DFT results

| crystal | space group | case | functional | result | experiment |
|---|---|---|---|---|---|
| Ti3WAl2C2 | P3m1 | Zr replacing Ti (site 2 of 3), 1 in every 12 substituted | r²SCAN | lattice parameter a 3.048 Å; cell length c 13.71 Å; average distance from the dopant site to its 3 nearest neighbors 2.230 Å; change in average atomic volume 1.615 % | - |
| Ga5AlAs3Sb3 | Pm | - | r²SCAN | lattice parameter a 7.248 Å; b lattice parameter 4.185 Å; cell length c 10.24 Å | - |
| baddeleyite titanium dioxide | - | - | HSE06 | lattice parameter a 4.796 Å; b lattice parameter 4.847 Å; cell length c 5.026 Å | - |
| MgSeO4 (magnesium selenate) | Pnma | H replacing O (site 3 of 3), 1 in every 32 substituted | HSE06 | lattice parameter a 9.151 Å; b lattice parameter 6.675 Å; cell length c 4.965 Å; avg. dopant–NN distance 1.497 Å; change in average atomic volume 0.166 % | - |
| HfRu2Si2 | I4/mmm | - | r²SCAN | lattice parameter a 4.068 Å; cell length c 9.262 Å; theoretical density 9.464 g cm⁻³; average nearest-neighbor distance ⟨dNN⟩ 2.484 Å; shortest nearest-neighbor distance 2.333 Å | - |
| Ni4CuSn | C2/m | - | r²SCAN | lattice parameter a 8.100 Å; b lattice parameter 3.601 Å; cell length c 5.236 Å; theoretical density 9.557 g cm⁻³; average nearest-neighbor distance ⟨dNN⟩ 2.501 Å; angle β between the conventional lattice vectors a and c 108.4 ° | - |
| LiSrP | P-6m2 | Bi replacing Sr, 1 in every 8 substituted | r²SCAN | lattice parameter a 4.262 Å; cell length c 4.237 Å; change in average atomic volume -0.619 % | - |
| orthorhombic MnAl6 | - | - | r²SCAN | lattice parameter a 7.472 Å; b lattice parameter 6.396 Å; cell length c 8.759 Å | a = 7.552, b = 6.498, c = 8.87 Å (on the paper's own axes) |
| Hf4SnC2Bi | P-6m2 | Al substituting for Sn, 1 in 4 | r²SCAN | lattice parameter a 3.371 Å; cell length c 14.31 Å; average distance from the dopant site to its 12 nearest neighbors 3.204 Å; change in average atomic volume -0.672 % | - |
| Pt2Si | P31m | Zn substituting for Pt (11-fold site), 1 in 18 | PBEsol | lattice parameter a 6.510 Å; cell length c 3.519 Å; average distance from the dopant site to its 11 nearest neighbors 2.770 Å; change in average atomic volume -0.030 % | - |
| MgZnSeTe | R3m | - | r²SCAN | lattice parameter a 4.279 Å; cell length c 20.91 Å | - |
| Nb2CuZn3 | P63/mmc | - | r²SCAN | lattice parameter a 5.032 Å; cell length c 7.901 Å | - |